Calculated properties

* CuAu-ordered In0.5Ga0.5Sb: MACE-MPA-0+D3(BJ) (machine-learned potential) average volume per atom 31.6 Å^3/atom
* orthorhombic Pt4Co2Ge3 (Amm2), -1% (001) biaxial strain: MACE-MPA-0 (machine-learned potential) average volume per atom 14.3 Å^3/atom
* trigonal ordered MoSe0.5Te1.5 (P3m1), +1.5% (0001) biaxial strain: CHGNet 0.3.0+D3(BJ) (machine-learned potential) average volume per atom 23.5 Å^3/atom
* AlB2-type YB2, +2% (0001) biaxial strain: r2SCAN average volume per atom 12.5 Å^3/atom; vs expt.: unstrained YB2 (P6/mmm): volume 11.98 Å³/atom (diffraction)
* trigonal Ga2NP (P3m1), 25% unlike-species pairs, P3m1 ordering: PET-OMat-S (machine-learned potential) average volume per atom 16.1 Å^3/atom
* L12 FePt3 (Pm-3m): PET-OMat-S (machine-learned potential) (remark: not the ground state) average volume per atom 14.9 Å^3/atom; vs expt.: volume 14.42 Å³/atom (diffraction)
* β-In2Se3 (R-3m), -1.5% biaxial strain in the (0001) plane: PBE+D3(BJ) average volume per atom 24.4 Å^3/atom; vs expt.: unstrained In2Se3 (R-3m): volume 27.85 Å³/atom (diffraction)
* tetragonal NaLi2CuO2 (I4mm): MACE-MPA-0 (machine-learned potential) average volume per atom 12.1 Å^3/atom